Simulation summary

* NbRh (Pmma): RPA@r2SCAN formation energy -0.41 eV atom⁻¹
* ordered PbZnS$_{1.5}$Te$_{0.5}$ (R3m): MS1 (remark: doubtful: it includes the strain energy of another functional's geometry) formation energy -0.43 eV atom⁻¹
* FeLaO$_3$ (Imma): PBEsol+U volume 12.1 Å³/atom [lab value: FeLaO3 (Pnma): volume = 12.14 Å³/atom (275 K, diffraction)]
* Hg$_4$Cd$_2$Se$_3$S$_3$ (P1), +2% (010) biaxial strain: Stillinger-Weber (force field) E(ε) − E(0) 6.596 meV per atom, ⟨σ$_∥$⟩ (tension positive) 1.974 GPa
* Ag$_2$Mn$_3$Rh (Amm2): DFT-HSE06 (remark: not the ground state) volume 16.6 Å³/atom
* Ga$_2$NiCo$_3$ (P-3m1): DFT-PBEsol formation energy -0.21 eV atom⁻¹
* In$_5$NAs$_3$Sb (R3m): PET-OMat-S (machine-learned potential) Debye temperature (elastic) 203.5 K
* LiHg2InSe2S2 (P-4), +2% biaxial strain in the (001) plane: DFT-r2SCAN hole effective mass (harmonic mean over directions) 0.351 mₑ, E(ε) − E(0) 2.515 meV per atom, ⟨σ$_∥$⟩ (tension positive) 0.831 GPa
* AuK$_2$Rb$_2$Br$_2$Cl (P2/m): vdW-DF3-opt2 (remark: doubtful) hole effective mass (harmonic mean over directions) 1.829 mₑ
* KLuO2 (P63/mmc): MACE-MPA-0 (machine-learned potential) arithmetic mean of the Voigt and Reuss shear moduli 51.04 GPa, polycrystalline Young's modulus (Hill) 127.9 GPa, C$_{11}$ 190.6 GPa, C$_{12}$ 54.57 GPa, C$_{13}$ 31.29 GPa, C$_{33}$ 167.2 GPa
* MnNi5Ga2 (I4/mmm): PBEsol+DMFT (remark: not the ground state) highest long-lived on-site d-electron moment in the paramagnetic (PM) phase 3.580 μ_B, largest instantaneous d-shell magnetic moment 3.728 μ_B
* MnLiKCl$_6$ (P312): DFT-r2SCAN (remark: doubtful) hole effective mass (harmonic mean over directions) 4.355 mₑ